Computed values

We ran PET-OMat-S (machine-learned potential) on tetragonal Ni₆SbTe₂ [I4mm] and found that its E_f is -0.16 eV per atom. We ran r2SCAN on the Inᵢ× defect in orthorhombic In₇AlSb₈ [Amm2] (supercell of 32 atoms) and found that its max. displacement of host atoms is 0.235 Å. When orthorhombic MoCuRu₃Ni₃ [Pmm2] is calculated with PBEsol, the incompressibility is 255 GPa. When the Ag_Zn defect (site 1 of 2) in orthorhombic BeZn₃O₄ [Pmn2₁] (substitution level 1/12) is calculated with AK13, the total spin magnetic moment of the cell is 1 Bohr magnetons and the highest spin moment of any atom is 0.304 Bohr magnetons. When the Se_Cl defect in orthorhombic BaO₆Cl₂ [Fdd2] (substitution level 1/8) is calculated with LDA, the total spin magnetic moment of the cell is 1.001 Bohr magnetons and the highest spin moment of any atom is 0.199 Bohr magnetons. When tetragonal Y₅NiAu₄(110) surface [P4/mmm] (film 7.5 angstroms in thickness) is calculated with HSE06, the calculated band gap is 0.00 eV. When triclinic Sn₃Ge₃Si₂C₄ [P1] is calculated with r2SCAN, the E_f is 0.55 eV per atom. When the Hᵢ× defect in rhombohedral Pd₃CuO₆ [R3] (40-atom simulation cell, with respect to the elemental phases) is calculated with LDA (remark: doubtful: it includes the strain energy of another functional's geometry), the formation energy E_f is -0.73 eV. We ran r2SCAN on the v_Cd× defect in tetragonal Yb₅Cu₂Cd [I4/mcm] (32-atom simulation cell, with respect to the elemental phases) and found that its formation energy E_f is 1.63 eV. When orthorhombic MnBiSe₂Br [Pnma] is calculated with HSE06 (remark: not the ground state), the lattice constant a is 10.08 Å, the cell length b is 4.044 Å, the length of lattice vector c is 13.10 Å, the crystal density is 6.241 g/cm^3, the mean NN distance is 2.687 Å and the minimum interatomic distance is 2.682 Å. Measurements on it find a = 9.995, b = 4.027, c = 12.928 Å (on the paper's own axes). When tetragonal PtRhNiAl₃ [I4/mmm] is calculated with HSE12s, the N(E) within ~0.4 eV of E_F is 0.267 states/eV per atom and the ω_max(Γ) of the simulation cell is 367.2 cm-1. We ran revTPSS on cubic BeHg₃S₄ [P4̄3m] and found that its electron effective mass is 0.09 m_0. We ran PBEsol+DMFT on tetragonal Ti₂IrPtCu₂Al₂ [P4̄m2] and found that its maximum dynamically screened moment of a d shell in the paramagnetic state is 0.139 Bohr magnetons and its highest instantaneous on-site magnetic moment of the d electrons is 1.593 Bohr magnetons. When the Al_Zn defect in tetragonal MnZnGa₂ [P4/mmm] (substitution level 1/8) is calculated with HSE06 (remark: doubtful), the substitution energy E_sub is -0.02 eV. When In3P2Sb [I-4m2] is calculated with r2SCAN, the mean atomic volume is 28.7 A^3/atom. When the Sn_Al defect in tetragonal TiCo₂Al₂ [I4/mmm] (substitution level 1/10) is calculated with PBEsol, the substitution energy E_sub is 0.78 eV. We ran SCAN on the Ca_Ba defect (7-fold site) in beta-K2SO4-type barium orthosilicate (substitution level 1/8) (remark: doubtful: it includes the strain energy of another functional's geometry) and found that its substitution energy E_sub is 0.09 eV. We ran HSE06 on InAu2Sb [P-6m2] and found that its calculated band gap is 0.00 eV. When the (101) surface of Pt4AuCu [P4/mmm] (10.7 Å film) is calculated with r2SCAN, the surface energy is 1.64 J/m2. We ran HSE06 on orthorhombic AlSiP₃(001) surface [Pnma] (film 9.1 angstroms in thickness) and found that its E_vac − E_CBM is 4.76 eV. When the v_P× defect (5-fold site) in tetragonal protactinium diphosphide [P4/nmm] (24-atom host supercell, P-rich regime) is calculated with HSE06 (remark: doubtful: it includes the strain energy of another functional's geometry), the formation energy E_f is 3.49 eV. We ran AM05 on monoclinic CaZnP(110) surface [C2/m] (film 11.2 angstroms in thickness) (remark: doubtful: it includes the strain energy of another functional's geometry) and found that its surface energy is 1.24 J/m2. We ran r2SCAN on rhombohedral Sc₂SeS(112̄0) surface [R3m] (film 7.3 angstroms in thickness) and found that its surface energy is 1.16 J/m2. We ran r2SCAN on orthorhombic AgCd₂GaSe₄ [Fmm2] and found that its mean atomic volume is 26.9 A^3/atom. When tetragonal Ba₂CoN₂(001) surface [I4/mmm] (film 6.3 angstroms in thickness) is calculated with LDA, the surface energy is 0.55 J/m2. When trigonal La₆Mn₂InGaS₁₄ [P3] is calculated with MACE-MPA-0 (machine-learned potential) (remark: not the ground state), the incompressibility is 47 GPa. We ran HSE06 on orthorhombic Ta₅Sn(010) surface [Cmmm] (film 6.8 angstroms in thickness) and found that its N(E) within ~0.2 eV of E_F is 1.043 states/eV per atom. When a neutral Bi-on-Sc antisite (site 2 of 3) in Sc5BiTe4 [Immm] (30-atom cell) is calculated with r2SCAN, the average outward displacement of the defect's nearest neighbors is 0.204 Å and the max. displacement of host atoms is 0.513 Å. We ran vdW-DF-cx on the Snᵢ× defect in hexagonal Mg₆CoSn₂ [P6̄2m] (supercell of 27 atoms) and found that its N(E) within ~0.4 eV of E_F is 0.394 states/eV per atom, its DOS spin polarization near E_F is -3.24 %, its total spin magnetic moment of the cell is 0.421 Bohr magnetons and its highest spin moment of any atom is 0.272 Bohr magnetons. We ran PBEsol on the (010) surface of Cd2SnO4 [Pbam] (9.9 Å film) and found that its ionization potential (IP) is 5.98 eV. When the In_Al defect in trigonal Co₂Al₂Si [P3̄m1] (substitution level 1/12) is calculated with r2SCAN, the lattice constant a is 3.874 Å, the length of lattice vector c is 4.957 Å, the avg. dopant–NN distance (11 neighbors) is 2.709 Å and the relative change in volume per atom is 1.731 %. We ran r2SCAN on tetragonal AuIn₈(110) surface [I4/mmm] (film 13.9 angstroms in thickness) and found that its surface energy is 0.34 J/m2.